First-principles data

We ran HSE06+D3 on SnHfS4 (space group C2/m) and found that its computed minimum direct band gap is 1.762 eV. When YAu2SnAl (space group P4/nmm) is calculated with SevenNet-l3i5 (machine-learned potential), the heat of formation is -0.60 eV atom⁻¹. When VNaCs2I6 (space group P-3m1) (applied [1-100]–[0001] shear of +4.5%) is calculated with DFT (r2SCAN), the net spin moment is 0.20 μ_B/atom. When Ni2Ba3O6 (space group I4/mmm) is calculated with DFT (r2SCAN), the volume is 14.9 Å³/atom. When Sc2Fe2CSn2 (space group C2/m) (spin polarization neglected) is calculated with LAK (remark: doubtful: it includes the strain energy of another functional's geometry), the total energy with respect to the ferromagnetically initialised solution is 1002 meV per Fe atom. We ran PET-OMat-S (machine-learned potential) on Cu4IrTi (space group F-43m) ((001) biaxial strain, ε = -1.2%) and found that its volume is 12.6 Å³/atom. When TiZr5N5 (space group C2/m) is calculated with DFT (r2SCAN), the avg. NN distance at the Ti site (6 neighbors) is 2.228 Å. As measured, unstrained SnO2 (P42/mnm) has a volume of 11.97 Å³/atom (diffraction). When rutile tin dioxide (uniaxial strain ∥ [110]: -0.8%) is calculated with r²SCAN+rVV10, the volume is 11.9 Å³/atom.